SnPtS2Se2 [C2/m] was studied in rVV10 (remark: without LO-TO splitting), where its highest optical phonon frequency at Γ equals 297 1/cm. KNa2POS3 [Cm] was studied in GGA-PBEsol (remark: without LO-TO splitting), where its highest optical phonon frequency at Γ equals 1001 1/cm. Within GGA-PBEsol, CaReF6 [R-3] (ε_biax = -2% in the (11-20) plane) (remark: without LO-TO splitting) is found to have a highest optical phonon frequency at Γ of 655 1/cm. ordered In0.4Al0.6N [R3m] was studied in r2SCAN+D4 (remark: without LO-TO splitting), where its highest optical phonon frequency at Γ equals 854 1/cm. Within r²SCAN, Li2NaInCl6 [R3] (ε_biax = -2.4% in the (10-10) plane) (remark: without LO-TO splitting) is found to have a highest optical phonon frequency at Γ of 296 1/cm. Within GGA-PBEsol, CaMgIn2 [Fm-3m] (remark: without LO-TO splitting) is found to have a highest optical phonon frequency at Γ of 183 1/cm. Within r²SCAN, Zr3Sc3Ru2Pt4 [I4/mmm] (remark: without LO-TO splitting) is found to have a highest optical phonon frequency at Γ of 272 1/cm. MgCdZn2O4 [Pmm2] was studied in PET-OMAD-S+D3(BJ) (machine-learned potential) (remark: without LO-TO splitting), where its highest optical phonon frequency at Γ equals 561 1/cm. Within GGA-PBEsol, BaSnS2 [Pm] (remark: without LO-TO splitting) is found to have a highest optical phonon frequency at Γ of 289 1/cm. Rb2NbSeCl5 [I4mm] was studied in GGA-PBEsol (remark: without LO-TO splitting), where its highest optical phonon frequency at Γ equals 338 1/cm. Within HSE, chalcopyrite copper gallium telluride (ε_[100] = +2%, uniaxial) (remark: without LO-TO splitting) is found to have a highest optical phonon frequency at Γ of 208 1/cm. GaMoO4F [P4/nmm] (under an applied pressure of 4 GPa) was studied in r²SCAN (remark: without LO-TO splitting), where its highest optical phonon frequency at Γ equals 1018 1/cm. epsilon-bismuth(III) oxide (ε_biax = -3% in the (100) plane) was studied in r²SCAN (remark: without LO-TO splitting), where its highest optical phonon frequency at Γ equals 620 1/cm. ordered Mg0.8Zn0.2O [I4/mmm] (ε_biax = +2.4% in the (001) plane) was studied in GGA-PBEsol (remark: without LO-TO splitting), where its highest optical phonon frequency at Γ equals 645 1/cm. BiPO4 [Cmcm] was studied in r2SCAN+D3(BJ) (remark: without LO-TO splitting), where its highest optical phonon frequency at Γ equals 1057 1/cm. In experiments on BiPO4 (P21/c), the highest zone-centre phonon is 1076 cm⁻¹ (FTIR of powder). Within HSE, germanium(IV) sulfide (GeS2) [P3121] (ε_biax = +0.75% in the (0001) plane) (remark: without LO-TO splitting) is found to have a highest optical phonon frequency at Γ of 419 1/cm. Within r2SCAN+rVV10, GeV2S4Se2 [P-3m1] (remark: without LO-TO splitting) is found to have a highest optical phonon frequency at Γ of 417 1/cm. Within r²SCAN, Sn3Si6C [Imm2] (+3% biaxial strain in the (001) plane, other dimensions held) (remark: without LO-TO splitting) is found to have a highest optical phonon frequency at Γ of 444 1/cm. Within SG4, MgCd2HgTe4 [P-42m] (at 4 GPa) (remark: without LO-TO splitting) is found to have a highest optical phonon frequency at Γ of 286 1/cm. Within GGA-PBEsol, Ga2AlPAs2 [P3m1] (remark: without LO-TO splitting) is found to have a highest optical phonon frequency at Γ of 411 1/cm. Within GGA-PBEsol, NbRh2 [Fd-3m] (remark: without LO-TO splitting) is found to have a highest optical phonon frequency at Γ of 356 1/cm. fluorite-type nickel disilicide was studied in GAM (remark: without LO-TO splitting), where its highest optical phonon frequency at Γ equals 383 1/cm. InSbSeTe2 [C2/m] was studied in r2SCAN+D3(BJ) (remark: without LO-TO splitting), where its highest optical phonon frequency at Γ equals 186 1/cm. Within r²SCAN, TlInZnSiTe4 [I222] (ε_[100] = +0.5%, uniaxial) (remark: without LO-TO splitting) is found to have a highest optical phonon frequency at Γ of 346 1/cm. calcite-type cadmium carbonate was studied in GGA-PBEsol (remark: without LO-TO splitting), where its highest optical phonon frequency at Γ equals 1390 1/cm. When CdCO3 (R-3c) is measured, the highest zone-centre phonon is 1393 cm⁻¹ (powder, Raman at ambient conditions). CdI2-type germanium ditelluride was studied in BEEF-vdW (remark: without LO-TO splitting), where its highest optical phonon frequency at Γ equals 145 1/cm. BaRh2As [R-3m] (on the lattice of BaRh2Sb) was studied in GGA-PBEsol (remark: without LO-TO splitting), where its highest optical phonon frequency at Γ equals 157 1/cm. ordered AlAs0.5Sb0.5 [P-4m2] (ε_biax = +1.2% in the (001) plane) was studied in PET-OMAD-S (machine-learned potential) (remark: without LO-TO splitting), where its highest optical phonon frequency at Γ equals 342 1/cm. Ga2NP [R3m] was studied in PET-OMat-S (machine-learned potential) (remark: without LO-TO splitting), where its highest optical phonon frequency at Γ equals 595 1/cm. Within r²SCAN, Sc3GaAlN5 [R3m] (ε_[0001] = -3%, uniaxial) (remark: without LO-TO splitting) is found to have a highest optical phonon frequency at Γ of 800 1/cm. K2BaMgP2 [P-4m2] was studied in GGA-PBEsol (remark: without LO-TO splitting), where its highest optical phonon frequency at Γ equals 261 1/cm. Ta3Mg [P4/mmm] was studied in r²SCAN (remark: without LO-TO splitting), where its highest optical phonon frequency at Γ equals 284 1/cm.